DFT results

* TaPt5 (space group No. 10): optPBE-vdW volume per atom 16 Å^3/atom
* RuAsTe (space group No. 14): HSE06 hybrid DFT computed band gap 1.7 eV
* CsZnAs (space group No. 12): PET-MAD-S 1.6 (machine-learned potential) heat of formation -0.6 eV per atom
* Mn2Pb (space group No. 194): TM electronic density of states near the Fermi level (within about 0.4 eV) 0.751 states/eV per atom, spin polarization near the Fermi level -32.74 %, highest spin moment of any atom 3.289 μB
* Pb5GeSe6 (space group No. 12): MACE-MPA-0 (machine-learned potential) (remark: without LO-TO splitting) top zone-centre optical mode 142 cm-1
* NaHg2GaTe4 (space group No. 121), on the lattice of AgHg2GaTe4: revM06 computed lowest direct band-gap energy E_dir 2.446 eV
* IrSn2 (space group No. 140), on the lattice of CoSn2: HSEsol+SOC electronic density of states near the Fermi level (within about 0.2 eV) 0.203 states/eV per atom
* BaCaO2 (space group No. 194): DFT-LDA elastic Debye temperature θD 431.5 K
* AgCuZnSiTe4 (space group No. 82): PET-MAD-S 1.6 (machine-learned potential) GH 19.71 GPa, E_Hill 52.24 GPa, C11 64.85 GPa, C12 41.55 GPa, C13 42.19 GPa, C33 67.46 GPa
* InB4As2P3 (space group No. 160): MACE-MPA-0 (machine-learned potential) (remark: doubtful: it relaxed to a cell whose proportions differ from the given one's by over 8%) bulk modulus 115 GPa
* LuAl (space group Pm-3m), +1.6% uniaxial strain along [001]: SevenNet-l3i5 (machine-learned potential) (remark: without LO-TO splitting) top zone-centre optical mode 240 cm-1
* Ce2O2Se (space group P-3m1): AM05+U total magnetic moment per atom 0.4 Bohr magnetons per atom
* Al3N2Sb (space group P3m1): r2SCAN meta-GGA lowest ω_opt(Γ) (< 0 if imaginary) 47.49 cm-1
* MoSi (space group No. 221): HSEsol electronic density of states near the Fermi level (within about 0.2 eV) 0.905 states/eV per atom, average electron speed at the Fermi level 5.351 10⁵ m/s
* MnFe2Rh (space group No. 139): DFT (PBEsol) (remark: doubtful; without LO-TO splitting) top zone-centre optical mode 256 cm-1
* Ag2CdGeS4 (space group I-4): DFT (PBEsol) lowest ω_opt(Γ) (< 0 if imaginary) 28.12 cm-1
* SrCuIn2Ge (space group No. 107), on the lattice of SrAuIn2Ge: HSE06 hybrid DFT (remark: without LO-TO splitting) top zone-centre optical mode 188 cm-1
* AgCuF6 (space group No. 149), +3.6% shear strain between [11-20] and [1-100]: HSE06 hybrid DFT lowest ω_opt(Γ) (< 0 if imaginary) 142.4 cm-1
* KCO3 (space group R-3c): r2SCAN meta-GGA (remark: without LO-TO splitting) top zone-centre optical mode 1444 cm-1
* TaSe2F (space group No. 74): r2SCAN meta-GGA electronic density of states near the Fermi level (within about 0.2 eV) 0.187 states/eV per atom
* Mn4ZnGa3Ge4 (space group No. 38): r2SCAN meta-GGA heat of formation -0.1 eV per atom
* Mg2CdZnSe4 (space group Cm): r2SCAN meta-GGA mean bond length at the Se site for 4-fold coordination 2.567 Å
* Ca2LaNbO6 (space group R3), at 4 GPa: RS-DDH computed lowest direct band-gap energy E_dir 6.132 eV
* BeZn2S3 (space group No. 156): HSE06 hybrid DFT heat of formation -1.0 eV per atom
* ZnO (space group F-43m), -1.6% uniaxial strain along [110]: mBEEF volume per atom 12 Å^3/atom [experimental value: unstrained ZnO (P63mc): volume 11.90 Å³/atom (293 K, diffraction)]
* MgY4Se7 (space group No. 8): DFT (PBEsol) lowest ω_opt(Γ) (< 0 if imaginary) 41.68 cm-1
* GeSi3 (space group No. 156), at 2 GPa: B1WC computed band gap 1.0 eV
* Sc3CoAu2 (space group No. 123): DFT (PBEsol) polycrystalline shear wave velocity 2.130 km/s, elastic Debye temperature θD 274.4 K
* γ-CuBr (space group F-43m), at 1 GPa: DFT (PBEsol) volume per atom 21 Å^3/atom [experimental value: CuBr (F-43m) at ambient pressure: volume 23.03 Å³/atom (diffraction)]
* SrZrN2 (space group P4/nmm): AM05 volume per atom 17 Å^3/atom
* KNa2Hg3SbP (space group No. 160): DFT (PBEsol) lowest ω_opt(Γ) (< 0 if imaginary) -37.33 cm-1
* BeCu2Br4 (space group I-42m): DFT-LDA (remark: doubtful: it includes the strain energy of another functional's geometry) heat of formation -0.8 eV per atom